Simulation summary

Compound	Space group	Functional	Result	experiment
Li4 Ni3 O8 Sn1	No. 12	r²SCAN+U	magnetization M 0.25 μB per atom	-
S3 Ti1 Tl2	No. 11	r²SCAN+rVV10	formation energy from the elements -1.00 eV/atom	-
Na1 Sn2 Zn1	No. 20	r²SCAN	magnetization M 0.00 μB per atom	-
Li$_{3}$VO$_{4}$·8H$_{2}$O	No. 1	r²SCAN+rVV10	calculated minimum direct band gap 4.51 eV	-
Au1 Li2 Tl1	No. 225	PBE	volume 17.7 Å³ per atom	Au1 Li2 Tl1 (F-43m): volume = 17.56 Å³/atom (diffraction)
delta-Ni$_{2}$Al$_{3}$	-	PBE	volume 13.9 Å³ per atom	-
lithium metagermanate (Li$_{2}$GeO$_{3}$)	No. 36	PBEsol	magnetization M 0.00 μB per atom	-
Cu1 Ge2 Mg1 Mn4 O12	No. 1	r²SCAN	density 5.41 g/cm^3; decomposition energy ΔE$_{d}$ (compound minus competing phases) 49 meV atom⁻¹; density of states at the Fermi level 0.28 per eV per atom	-